Calculated properties

CsO3Br (space group R3m, No. 160) by WC → atomic volume 18.6 Å^3/atom
TiNbAl2 (space group I-4m2) by SevenNet-0 (machine-learned potential) → atomic volume 16.7 Å^3/atom
AuPdIn (space group F-43m, No. 216) by DFT-PBEsol → atomic volume 20.3 Å^3/atom
InGaN2 (space group P3m1, No. 156), (0001)-plane biaxial strain: -1.2% by MACE-MPA-0 (machine-learned potential) → atomic volume 13.6 Å^3/atom
rock salt SnAs (space group Fm-3m, No. 225) by PET-MAD-S 1.6 (machine-learned potential) → atomic volume 23.9 Å^3/atom
Ag2Sn (space group R-3m, No. 166) by DFT-PBEsol → atomic volume 19.5 Å^3/atom
D022 TiAl3 (space group I4/mmm, No. 139) by DFT (LDA) → atomic volume 15.0 Å^3/atom
NaCl-type BaS by AM05 → atomic volume 32.5 Å^3/atom; vs observed: volume = 32.58 Å³/atom (diffraction)
SnGe (space group Pmma, No. 51) by DFT-r2SCAN → atomic volume 28.9 Å^3/atom
CuAl2-type Ta2Ni by MACE-MPA-0 (machine-learned potential) → atomic volume 15.7 Å^3/atom; vs observed: volume = 15.69 Å³/atom (diffraction)
δ-TiCu (space group P4/mmm, No. 123) by DFT-PBEsol → atomic volume 13.7 Å^3/atom; vs observed: volume = 14.08 Å³/atom (diffraction)
B1 MgO by PET-MAD-S 1.6 (machine-learned potential) → atomic volume 9.3 Å^3/atom; vs observed: volume = 9.34 Å³/atom (diffraction)
W (space group Im-3m) by DFT-PBEsol → atomic volume 15.7 Å^3/atom; vs observed: volume = 15.85 Å³/atom (diffraction)
ScAlN2 (space group P-4m2) by DFT-PBEsol → atomic volume 12.3 Å^3/atom
SnGe3O8 (space group Immm, No. 71) by DFT-PBEsol → atomic volume 10.1 Å^3/atom
rock salt CaSe by PW91 → atomic volume 26.4 Å^3/atom